Within DD-PBE0, NaCdF3 (R3c) (+2% axial strain in the [11-20] direction) is found to have a strong-absorption edge at α = 10 × 10⁴ cm⁻¹ of 9.379 eV, a reflectance at 589 nm of 2.169 %, a refractive index at 589 nm of 1.345, an absorption index k at 589 nm of 0.000, a refractive index at 193 nm of 1.404 and an absorption index k at 193 nm of 0.000. In experiments on LaAlO3 (R-3c), the refractive index is 2 (single crystal, at 611 nm). cubic LaAlO3 (Pm-3m) was studied in r2SCAN, where its strong-absorption edge at α = 10 × 10⁴ cm⁻¹ equals 5.189 eV, its reflectance at 589 nm equals 13.02 %, its refractive index at 589 nm equals 2.129, its absorption index k at 589 nm equals 0.000, its refractive index at 193 nm equals 2.176 and its absorption index k at 193 nm equals 0.805. Measurements on N2 (Pa-3) find a refractive index of 1.252 (film, at 670 nm, 19 K, two-angle laser interferometry). N (Pa-3) was studied in r2SCAN, where its strong-absorption edge at α = 10 × 10⁴ cm⁻¹ equals 8.911 eV, its reflectance at 589 nm equals 2.860 %, its refractive index at 589 nm equals 1.407, its absorption index k at 589 nm equals 0.000, its refractive index at 193 nm equals 1.539 and its absorption index k at 193 nm equals 0.000. Within PBEsol, chalcopyrite CuBSe2 (I-42d) ((001)-plane biaxial strain: -3%) is found to have a strong-absorption edge at α = 10 × 10⁴ cm⁻¹ of 2.424 eV, a reflectance at 589 nm of 35.64 %, a refractive index at 589 nm of 3.962, an absorption index k at 589 nm of 0.055, a refractive index at 193 nm of 2.566 and an absorption index k at 193 nm of 2.115. Within TASK, K2NiF4-type Ca2GeO4 ((100)-plane biaxial strain: +1.5%) is found to have a strong-absorption edge at α = 10 × 10⁴ cm⁻¹ of 6.161 eV, a reflectance at 589 nm of 8.075 %, a refractive index at 589 nm of 1.794, an absorption index k at 589 nm of 0.000, a refractive index at 193 nm of 2.133 and an absorption index k at 193 nm of 0.178. Within rSCAN, TiAlO3 (R3m) is found to have a strong-absorption edge at α = 10 × 10⁴ cm⁻¹ of 0.811 eV, a reflectance at 589 nm of 14.96 %, a refractive index at 589 nm of 2.260, an absorption index k at 589 nm of 0.045, a refractive index at 193 nm of 2.018 and an absorption index k at 193 nm of 1.361. Na3CrH6 (C2/m) (-1.5% equibiaxial strain in (001), other strain components zero) was studied in PBEsol, where its strong-absorption edge at α = 10 × 10⁴ cm⁻¹ equals 3.290 eV, its reflectance at 589 nm equals 12.62 %, its refractive index at 589 nm equals 2.102, its absorption index k at 589 nm equals 0.000, its refractive index at 193 nm equals 1.811 and its absorption index k at 193 nm equals 1.358. MgIn2SnO6 (P-3m1) (fixed MgGa2SnO6 cell) was studied in HSE06+D3, where its strong-absorption edge at α = 10 × 10⁴ cm⁻¹ equals 4.176 eV, its reflectance at 589 nm equals 10.47 %, its refractive index at 589 nm equals 1.957, its absorption index k at 589 nm equals 0.000, its refractive index at 193 nm equals 1.942 and its absorption index k at 193 nm equals 0.404.